Computed values

r²SCAN+D3(BJ) run on trigonal SnSSe (space group P3m1), on the lattice of GeSSe finished: calculated smallest direct gap = 1.721 eV
PBE run on monoclinic Cr3As2Sb (space group Pm) finished: magnetization M = 1.25 Bohr magnetons per atom
PBEsol run on YGa3Al4N8 (space group Cm) finished: orientationally averaged effective hole mass (harmonic average) = 3.158 m₀
revPBE+D3(BJ) run on AlN finished: K0 = 205 GPa; vs measured: bulk modulus = 200 GPa
PBE run on orthorhombic ordered Ta0.5Nb0.5N (space group Pmmn) finished: longest Nb bond length in the first coordination shell = 2.252 angstrom
r2SCAN run on Pt, at 6 GPa finished: calculated bandgap energy = 0.00 eV; vs measured: Pt (Fm-3m) at ambient pressure: band gap = 0 eV (a metal, no gap)
PBE+D3(BJ) run on trigonal TaWSSe3 (space group P3m1) finished: volume per atom = 19.9 Å³ per atom
LDA run on Mg2SSe (space group P3m1) finished: volume per atom = 24.1 Å³ per atom